DFT results

TiPtSi (space group Pnma), (010) surface, film thickness 7.6 Å by PBEsol (remark: doubtful: it includes the strain energy of another functional's geometry) → surface formation energy 2.66 J/m2
CdZnTe2 (space group R3m), (11-20) surface, 9.0 Å film by PBE0@PBE → calculated smallest valence-to-conduction band gap at the same k-point 2.932 eV
Pt₂Ni₃, thin film exposing the (100) face, ~8 Å slab cut parallel to {211} of the cubic parent structure, with Au occupying the outermost Pt sites by PBEsol → electronic density of states near the Fermi level (within about 0.2 eV) 1.612 states/eV per atom, spin polarization ratio near the Fermi energy -75.11 %, maximum atom-resolved spin moment 0.810 μB
wurtzite InN (space group P63mc), (11-20) surface, 5.4 Å film by PBE → ionization energy 5.20 eV
Pb₆S₅Se (space group C2/m), (100) surface, film thickness 19.2 Å by PBE → mean nearest-neighbor separation 2.871 angstrom, slab thickness between the outermost nuclei 17.02 angstrom, shortest interatomic contact 2.773 angstrom
Pd₃Pt₃SiGe₂ (space group Pm) by PBE (remark: doubtful: it includes the strain energy of another functional's geometry) → ΔEf -0.52 eV atom⁻¹
zinc-blende AlP, v_P (q = 0), supercell of 54 atoms by PBEsol → calculated energy of the lowest unoccupied state relative to the highest occupied state 0.000 eV
HP3-SiS₂, Sᵢ (q = 0), S-rich case, periodic cell with 24 atoms by r2SCAN → defect formation energy 1.71 eV
Co₄HfZrSiGe₃ (space group Amm2) by LDA → ΔEf -0.64 eV atom⁻¹
GeSi₃C₃Sn (space group P3m1), (11-20) surface, film thickness 8.5 Å by PET-OMAD-S (machine-learned potential) → surface formation energy 1.03 J/m2
Ag₃Cu₃Sn₂ (space group Pmm2) by PBE → electronic density of states near the Fermi level (within about 0.4 eV) 0.279 states/eV per atom
B1 VC by PET-OMat-S (machine-learned potential) → volume per atom 9.0 Å³/atom [observed: volume 9.14 Å³/atom (diffraction)]
In₃Ga₂P₃SbAs (space group Pm) by PBEsol (remark: doubtful: it includes the strain energy of another functional's geometry) → mixing energy relative to In₃Ga₂P₃As₂ and In₃Ga₂P₃Sb₂ in the Cm structure 1.640 meV/atom
RuCoAl (space group I4mm) by PBEsol → Fermi velocity averaged over the Fermi surface 2.757 10⁵ m/s, spin polarization ratio near the Fermi energy 8.75 %, Voigt–Reuss–Hill shear modulus 105.2 GPa, E_Hill 271.2 GPa, C11 314.9 GPa, C12 147.2 GPa
HfSe₂, Pt_Hf in a sheet, substitution level 1/12 by PBE → electron affinity (EA) 4.90 eV
Ag2CO3 (space group P21/m), (001) surface, 14.8 Å film by PBE → electron affinity (EA) 5.50 eV